{"compound": "cubic silicon", "space_group": "Ia-3", "method": "Tersoff (force field)", "mean atomic volume [Å3/atom]": 18.3, "experiment": "volume 18.26 Å³/atom (diffraction)"}
{"compound": "orthorhombic Zr4HfN5(010) slab", "space_group": "Immm", "system": "9.1 Å thick", "method": "DFT (PBEsol)", "mean nearest-neighbour (NN) spacing [angstrom]": 2.194, "slab thickness between the outermost nuclei [angstrom]": 6.938, "minimum atomic pair distance r_min [angstrom]": 2.105}
{"compound": "Zr2SnPtS8", "space_group": "C2/m", "method": "PBE+D3(BJ)", "calculated band gap [eV]": 0.62}
{"compound": "rhombohedral Pb2TeS(11-20) slab", "space_group": "R-3m", "system": "10.9 Å thick", "method": "DFT (r2SCAN)", "calculated band gap [eV]": 0.44}
{"compound": "1T-hafnium disulfide", "system": "ultrathin sheet, layer count 2", "method": "HSE06@PBE", "calculated band gap [eV]": 2.16, "experiment": "bulk HfS2 (P-3m1): band gap 1.96 eV"}
{"compound": "Ga2TeSe", "space_group": "P63mc", "system": "sheet, 4 layers", "method": "r2SCAN+D3(BJ)", "remark": "doubtful", "electron affinity [eV]": 3.64}
{"compound": "monoclinic In4TeSeS2", "space_group": "Cm", "system": "ultrathin sheet, 1 layer thick", "method": "r2SCAN+D3(BJ)", "remark": "doubtful", "valence band maximum below the vacuum level [eV]": 5.88}
{"compound": "monoclinic Cd2MgSeTe2(010) slab", "space_group": "Cm", "system": "4.5 Å thick", "method": "DFT (r2SCAN)", "mean nearest-neighbour (NN) spacing [angstrom]": 2.618, "slab thickness between the outermost nuclei [angstrom]": 2.985, "minimum atomic pair distance r_min [angstrom]": 2.512}